Computed values

According to PBE+U, monoclinic Gd₂Fe₁₇C [C2/m, no. 12] has a net magnetic moment μ of 1.2 μ_B/atom.
Measurements on MnPd2Sb (Fm-3m) find a saturation moment per atom of 1.1 μB (powder). According to PBE, full-Heusler MnPd₂Sb has a net magnetic moment μ of 1.1 μ_B/atom.
According to PBEsol, MnAu [Pm-3m] (remark: not the ground state) has a net magnetic moment μ of 2.0 μ_B/atom.
At the PBEsol level, trigonal CoZn₅O₆ [P3m1, no. 156] ((0001) plane strained biaxially by -1%) shows a net magnetic moment μ of 0.3 μ_B/atom.
According to LDA, orthorhombic Fe₂PtNi [Pmmm, no. 47] ((010) biaxial strain, ε_∥ = +4.5%, ε_⊥ = 0) has a net magnetic moment μ of 1.7 μ_B/atom.
At the LDA level, tetragonal ZrVN₂ [P4/mmm, no. 123] (remark: doubtful) shows a net magnetic moment μ of 0.1 μ_B/atom.
At the LDA level, Rb2MnF4 [I4/mmm] shows a net magnetic moment μ of 0.0 μ_B/atom.
According to SCAN, LaFeSe3 [Pm-3m] (on the lattice of LaFeS3) has a net magnetic moment μ of 0.5 μ_B/atom.
According to LDA, L12 Co₃Pt has a net magnetic moment μ of 1.3 μ_B/atom.
At the LDA level, orthorhombic LiLaVAs₂ [Pmmm, no. 47] ((100) plane strained biaxially by +2.4%) shows a net magnetic moment μ of 0.4 μ_B/atom.
At the BLYP level, rhombohedral VCr₂AlO₆ [R3, no. 146] (remark: not the ground state) shows a net magnetic moment μ of 0.8 μ_B/atom.
According to PBE+U, monoclinic Mn₉Zn₃O₁₆ [C2, no. 5] has a net magnetic moment μ of 0.2 μ_B/atom.
At the r²SCAN level, orthorhombic TiTaO₄ [Cmc2₁, no. 36] (pressure: 5 GPa) shows a net magnetic moment μ of 0.2 μ_B/atom.
According to vdW-DF-cx, MnP-type FeAs [Pnma] has a net magnetic moment μ of 0.0 μ_B/atom.
According to PBEsol, rhombohedral Cu₂PbSiO₆ [R3, no. 146] (lattice fixed to that of Cu₂SnSiO₆) has a net magnetic moment μ of 0.2 μ_B/atom.
According to vdW-DF-cx, orthorhombic Rb₂CuCl₄ [Cmce, no. 64] ((001) plane strained biaxially by +1%) has a net magnetic moment μ of 0.1 μ_B/atom.